DFT results

Crystal	Symmetry	Case	measured	Theory	Remark	Result
K₂CrO₄ (dipotassium chromate)	Pnma	-	refractive index 1.74 (orthorhombic, at 589 nm, 298 K, anisotropic crystal)	revPBE+D3	of the electrons alone, at long wavelengths	RI 1.64; refractive index anisotropy (Δn) 0.0164
α-indium monochloride	-	-	-	PBE0	-	theoretical Eg 3.57 eV
K2Hg3Sn2S8	Aea2	-	-	DFT-r2SCAN	-	theoretical direct band gap 2.22 eV
chalcopyrite copper aluminum selenide	-	-	-	OFR2	-	heat of formation -0.67 eV per atom
BaMn₂Sb₂	I4/mmm	-	-	optB86b-vdW	-	heat of formation -0.42 eV per atom
2H-molybdenum(IV) selenide	-	-	smallest direct gap 1.69 eV (2H, single crystal, 77 K, A exciton series limit, E perpendicular to c, exciton absorption series)	r2SCAN-L	-	theoretical direct band gap 1.38 eV
rocksalt sodium bromide	Fm3̄m	on the r2SCAN+rVV10 structure	band gap 7.7 eV (single crystal)	an optimally tuned hybrid with spin-orbit coupling	-	theoretical Eg 7.43 eV
orthorhombic samarium monoaluminate	-	-	static permittivity 19	B3LYP	-	static dielectric constant κ 19.6
NiCr₂O₄ (nickel(II) chromite)	Fd3̄m	-	saturation moment per atom 0.043 μB (spinel)	r2SCAN+U	in its own antiferromagnetic order	total magnetic moment per atom 0.00 μB/atom
BaV₆O₁₁	P6₃/mmc	-	-	DFT-HSE06	-	theoretical Eg 1.74 eV
brownmillerite dicalcium ferrite	-	-	-	HSEsol	-	theoretical direct band gap 3.25 eV
BiCdO₂Cl	P2₁/m	-	volume 18.65 Å³/atom (293 K, diffraction)	DFT-HSE06	-	atomic volume 19.6 Å³ per atom